Te3Cl2 (P21/c): calculated and measured properties

### Density
| source | value | notes |
|---|---|---|
| r2SCAN+D4 | 4.38 g/cm³ | calculated |
| r2SCAN+D3(BJ) | 4.865 g/cm³ | calculated |
| r2SCAN+rVV10 | 4.88 g/cm³ | calculated |
| lab | 4.98 g/cm³ | single crystal, X-ray |
| lab | 4.9 g/cm³ | single crystal, observed density, direct density measurement |

### Band gap
| source | value | notes |
|---|---|---|
| r2SCAN+D4 | 0.97 eV | calculated |
| PBE+D3(BJ) | 1.23 eV | calculated |
| r2SCAN+rVV10 | 1.50 eV | calculated |
| optB88-vdW | 1.30 eV | calculated |
| GLLB-SC | 2.16 eV | calculated |
| r2SCAN+D3(BJ) | 1.54 eV | calculated |
| DFT (LDA) | 1.25 eV | calculated |
| hybrid DFT (HSE06) | 1.91 eV | calculated |
| G0W0 with spin-orbit coupling | 2.01 eV | calculated |
| HSE06@PBE | 1.86 eV | calculated |
| lab | 1.3 eV | optical gap, powder, diffuse reflectance |

### Volume
| source | value | notes |
|---|---|---|
| r2SCAN+D3(BJ) | 30.97 Å³/atom | calculated |
| r2SCAN+rVV10 | 30.86 Å³/atom | calculated |
| PBE+D3(BJ) | 29.99 Å³/atom | calculated |
| SevenNet-l3i5+D3(BJ) (machine-learned potential) | 29.71 Å³/atom | calculated |
| r2SCAN+D4 | 31.47 Å³/atom | calculated |
| lab | 30.26 Å³/atom | diffraction |

### Formation energy
| source | value | notes |
|---|---|---|
| r2SCAN+D3(BJ) | -0.403 eV/atom | calculated |
| PBE+D3(BJ) | -0.349 eV/atom | calculated |
| r2SCAN+rVV10 | -0.421 eV/atom | calculated |
| r2SCAN+D4 | -0.41 eV/atom | calculated |
| SevenNet-l3i5+D3(BJ) (machine-learned potential) | -0.375 eV/atom | calculated |
| lab | -154 kJ/mol, or -0.319 eV/atom | formation enthalpy, 298 K, e.m.f. of galvanic cells |
| lab | -154.14 kJ/mol, or -0.31951 eV/atom | formation enthalpy, 298.15 K, e.m.f. |

### Electronic dielectric constant
| source | value | notes |
|---|---|---|
| r2SCAN+rVV10 shifted to the HSE06 gap | 9.67 | calculated |
| an independent-particle absorption spectrum (r2SCAN+D4, shifted to HSE06's gap), by independent particles | 9.28 | calculated |
| lab | 6 | - |